Computed values

We ran r²SCAN+rVV10 on α-SrSiO3 and found that its shear modulus is 45 GPa and its Young's modulus is 115 GPa.
We ran r²SCAN+rVV10 on monoclinic ZnNb2SbTe3 (space group Pm, No. 6) and found that its bulk modulus is 64 GPa.
When rhombohedral Sr2PCl (space group R-3m, No. 166) is calculated with r²SCAN+rVV10, the lattice thermal conductivity in its best direction at 300 K by the Boltzmann equation in r2SCAN is 3.32 W/(m K).
When the (130) surface of tetragonal Nb4N5 (space group I4/m, No. 87) is calculated with r2SCAN, the surface energy is 1.40 J/m².
When trigonal Nb3C2 (space group P-3m1, No. 164) is calculated with r²SCAN+rVV10, the volume is 13.0 Å³ per atom.
When tetragonal TaFePt6 (space group P4/mmm, No. 123) is calculated with r2SCAN, the shear modulus is 96 GPa and the Young's modulus is 255 GPa.
When cubic Gd3MgO (space group Pm-3m, No. 221) (temperature: 300, mass of: Mg, mass: 157.2) is calculated with Boltzmann equation in r²SCAN, with Mg's mass set to 157.2 (remark: without scattering by electrons or spins; metallic, and in good metals electrons carry most of the heat; the lattice part leaves out scattering by electrons, so may be too high), the mean lattice thermal conductivity at 300 K by the Boltzmann equation in r2SCAN, with one element's mass changed is 4.28 W/(m K), the lattice thermal conductivity in its best direction at 300 K by the Boltzmann equation in r2SCAN, with one element's mass changed is 4.28 W/(m K), the lattice thermal conductivity in its worst direction at 300 K by the Boltzmann equation in r2SCAN, with one element's mass changed is 4.28 W/(m K), the ratio of the best direction's lattice thermal conductivity to the worst's at 300 K by the Boltzmann equation in r2SCAN, with one element's mass changed is 1.00, the mean lattice thermal conductivity with one isotope of each element at 300 K by the Boltzmann equation in r2SCAN, with one element's mass changed is 4.42 W/(m K) and the lattice thermal conductivity along a at 300 K by the Boltzmann equation in r2SCAN, with one element's mass changed is 4.28 W/(m K).
When monoclinic LuMoO4 (space group C2/c, No. 15) is calculated with r2SCAN, the density is 7.87 g/cm³, the energy above competing phases is 11 meV/atom and the cohesive energy is 6.41 eV/atom.
We ran PBE0 on cubic TlCl (space group Pm-3m, No. 221) and found that its theoretical least direct gap is 3.58 eV, its theoretical band gap with spin-orbit coupling is 3.24 eV, its density is 6.84 g/cm³ and its energy above competing phases is 35 meV/atom. In the lab, it shows a smallest direct gap of 3.42 eV, a band gap of 3.2 eV (single crystal, luminescence excitation spectra) and a density of 7.018 g/cm³ (298 K).
When monoclinic In2Sn3S7 (space group P21/m, No. 11) is calculated with HSE06 with spin-orbit coupling where it matters, at 300 K, the density-of-states mass of the electrons in HSE06 is 1.34 mₑ.
When cubic Sc3HfN4 (space group Pm-3m, No. 221) (spin-orbit: if heavy) is calculated with Ziman's formula (on r²SCAN's electron-phonon coupling, with PBEsol's spin-orbit correction), the rise of the phonon-limited resistivity with temperature at 300 K in r2SCAN, with any correction for spin-orbit coupling is 0.515 % per K.
We ran r2SCAN on ZnGaPS (space group Pmn21) and found that its formation energy is -0.73 eV per atom.
We ran HSE06 on monoclinic Gd4TiO4Se4 (space group C2/m, No. 12) and found that its theoretical least direct gap is 1.40 eV. As measured, Gd4TiO4Se4 (C2/m) has a band gap of 0.38 eV (polycrystal, transport gap).
We ran r2SCAN on YbPd3 (space group Pm-3m) (remark: the magnetic order is undecided) and found that its magnetic moment is 0.00 μB per atom.
We ran HSE06 on orthorhombic LiAl(CN2)2 (space group Pbcn, No. 60) and found that its theoretical band gap is 4.83 eV.
We ran r²SCAN+rVV10 on the (151) surface of orthorhombic SmSnBi (space group Cmcm, No. 63) and found that its surface energy is 0.99 J/m².
We ran r²SCAN's bands fitted to HSE06's (with spin-orbit coupling) on rhombohedral ScAlCO (space group R-3m, No. 166) (temperature: 300, bands: hse06, carriers: electrons, doping: 19) and found that its band gap of the bands used, in HSE06 with spin-orbit coupling is 1.18 eV.
When tetragonal BeHgGe2As4 (space group I-4, No. 82) is calculated with r2SCAN, the shear modulus is 42 GPa and the Young's modulus is 105 GPa.
We ran HSE06 on monoclinic Gd2W3O12 and found that its theoretical band gap is 5.23 eV.
When cubic V7Co (space group Im-3m, No. 229) is calculated with r²SCAN+DMFT at 600 K with a fixed double counting, the resistivity's change with a tenth of the assumed scattering rate is 82 %.
When cubic AlSb (space group F-43m, No. 216) is calculated with HSE06, on the structure from r²SCAN, of the electrons alone, at long wavelengths, the birefringence in HSE06 is 0.000 and the refractive index in HSE06 is 3.163. In the lab, it shows a refractive index of 3.3 (at 2000 nm, at 2 µm wavelength).
When tetragonal Ba3Mo2O7 (space group I4/mmm, No. 139) is calculated with HSEsol, the formation energy is -2.58 eV per atom.
When CsSO2F (space group Pnma) is calculated with HSE06, the magnetic moment is 0.00 μB per atom.
We ran r2SCAN on tetragonal ScPdBC (space group P4/nmm, No. 129) and found that its width of the hyperbolic range of photon energy is 0.00 eV, its chroma C* is 5, its lightness L* is 69, its redness a* is 1, its yellowness b* is -4 and its least plasma energy over polarisations is 3.01 eV.